| compound | space group | system | method | remark | result | experimental value |
|---|---|---|---|---|---|---|
| Mg2GeTe4 | I-42m | - | WC | doubtful: the differences between the cells may be largely numerical noise or rounding | shear modulus (Hill average) 6.88 GPa; Young's modulus (Hill average) 18.80 GPa; elastic constant C11 38.40 GPa; elastic constant C12 14.97 GPa; elastic constant C13 21.90 GPa; elastic constant C33 22.89 GPa | - |
| Hf₂S₃Se | Cm | - | MACE-MPA-0+D3(BJ) (machine-learned potential) | doubtful: it relaxed to a cell whose proportions differ from the given one's by over 8% | lowest optical phonon at the zone centre (negative if imaginary) 62.51 cm⁻¹ | - |
| In4SSeTe4 | Cm | - | DFT-LDA | doubtful: it includes the strain energy of another functional's geometry | formation energy -0.34 eV per atom | - |
| TiIrSi | Pnma | -1% strain applied along the [001] axis | PET-OMAD-S (machine-learned potential) | - | energy relative to the unstrained cell 1.221 meV/atom; uniaxial stress, positive in tension -2.663 GPa | - |
| SmAg₂Zn | C2/c | - | GGA-PBEsol | - | density of states within about 0.2 eV of the Fermi level 2.881 states/eV per atom; spin polarisation near the Fermi level 84.52 %; largest spin moment on one atom 5.462 μB | - |
| PbMgSnS₃ | P3m1 | - | r2SCAN meta-GGA | - | formation energy -0.87 eV per atom | - |
| Co₇Sn | Fm-3m | - | r2SCAN meta-GGA | - | bulk modulus 174 GPa | - |
| double perovskite Ca₃WO₆ | - | +1.5% equibiaxial strain in (100), other strain components zero | GGA-PBEsol | - | energy relative to the unstrained cell 4.784 meV/atom; mean in-plane stress, positive in tension 4.272 GPa | - |
| TiCu2Al | P4/mmm | P4/mmm order with 33% unlike pairs | r2SCAN meta-GGA | - | volume 13.6 Å³ per atom | TiCu2Al (Fm-3m): volume = 13.66 Å³/atom (diffraction) |
| Pd₅Al | Pmmn | - | WC | - | density of states within about 0.4 eV of the Fermi level 0.871 states/eV per atom | - |
| LaCoZn₆ | P4/mmm | - | HSE03 | not the ground state; doubtful | magnetic moment 0.25 μB per atom | - |
| Cu₂GaAlS₄ | I-4 | - | HSE06 hybrid DFT | - | calculated smallest direct gap 2.645 eV; hole mass (harmonic mean over directions) 0.614 m_e | - |
| cubic CsPbCl3 | Pm-3m | -2% biaxial strain in the (001) plane | MACE-MPA-0 (machine-learned potential) | - | energy relative to the unstrained cell 5.302 meV/atom; mean in-plane stress, positive in tension -1.178 GPa | - |
| Ba₃Ag₂Bi₄ | C2/m | - | r2SCAN meta-GGA | - | lowest optical phonon at the zone centre (negative if imaginary) 28.54 cm⁻¹ | - |
| TiMoPtSi₃ | Amm2 | - | OFR2 | doubtful: it includes the strain energy of another functional's geometry | formation energy -0.37 eV per atom | - |
| Co5Mo3 | P4/mmm | - | r2SCAN meta-GGA | - | lattice constant a 4.313 Å; lattice constant c 10.83 Å; density 9.601 g/cm³; mean distance to the nearest neighbour 2.522 Å | - |
| Co₃Ga | Pm-3m | -1% isotropic strain within the (001) plane | WC | - | density of states within about 0.2 eV of the Fermi level 1.601 states/eV per atom; mean Fermi velocity 1.486 10⁵ m/s; spin polarisation near the Fermi level -81.16 %; largest spin moment on one atom 1.361 μB; magnetocrystalline anisotropy (positive for an easy axis) 0.000 meV/atom; magnetocrystalline anisotropy per volume (positive for an easy axis) -0.007 MJ/m³ | - |
| Ir₂Co₃Rh | Pmm2 | - | MS1 | doubtful: it includes the strain energy of another functional's geometry | formation energy -0.02 eV per atom | - |
| Si₇GeSn₆ | Imm2 | P = 8 GPa | GFN1-xTB (tight binding) | - | volume 24.1 Å³ per atom | - |
| PbSi₆CGe₆ | Cm | -0.5% isotropic strain within the (001) plane | BEEF-vdW | - | energy relative to the unstrained cell 0.566 meV/atom; mean in-plane stress, positive in tension -0.813 GPa | - |
| ScInN₂ | R-3m | lattice fixed to that of YScN₂ | HSE06 hybrid DFT | - | calculated smallest direct gap 2.861 eV | - |
| Y₂SO₆ | I-42m | - | r2SCAN meta-GGA | doubtful | hole mass (harmonic mean over directions) 2.061 m_e | - |
| InTaO4 | P21212 | - | MACE-MPA-0 (machine-learned potential) | - | volume 12.6 Å³ per atom | InTaO4 (P2/c): volume = 11.98 Å³/atom (diffraction) |
| Ni₈AuInSn₂ | P3m1 | - | MACE-MPA-0 (machine-learned potential) | - | lowest optical phonon at the zone centre (negative if imaginary) 33.11 cm⁻¹ | - |
| Ba₂GaSe | Cmcm | +4.5% shear deformation between [100] and [001] | PET-MAD-S 1.6 (machine-learned potential) | - | energy relative to the unstrained cell 6.719 meV/atom; shear stress 1.288 GPa | - |
| MgZn3SeTe3 | P3m1 | - | GGA-PBEsol | doubtful | mean electronic relative permittivity 7.870; long-wavelength refractive index (mean over directions) 2.805 | - |
| Ga₆PAs₅ | Cm | -3% equibiaxial strain in (010), other strain components zero | PET-OMat-S (machine-learned potential) | - | energy relative to the unstrained cell 21.08 meV/atom; mean in-plane stress, positive in tension -5.161 GPa | - |
| Fe₂Pd₃Ni₃ | Pmmm | - | GGA-PBEsol | - | lattice constant a 3.637 Å; lattice constant b 3.709 Å; lattice constant c 7.342 Å; density 10.18 g/cm³; mean distance to the nearest neighbour 2.549 Å | - |
| Mn₃Ru₃Pt₂Ni₂ | P4mm | - | PET-OMat-S (machine-learned potential) | not the ground state | lowest optical phonon at the zone centre (negative if imaginary) 44.08 cm⁻¹ | - |
| NaGaSi | P4/nmm | - | MACE-MPA-0 (machine-learned potential) | - | shear modulus (Hill average) 17.24 GPa; Young's modulus (Hill average) 43.45 GPa; elastic constant C11 50.14 GPa; elastic constant C12 15.87 GPa; elastic constant C13 20.09 GPa; elastic constant C33 61.71 GPa | - |
| NbCu₃Al | Cmcm | - | GGA-PBEsol | - | calculated band gap 0.00 eV | - |
| WPtS₃Se | P3m1 | - | vdW-DF3-opt2 | - | formation energy -0.47 eV per atom | - |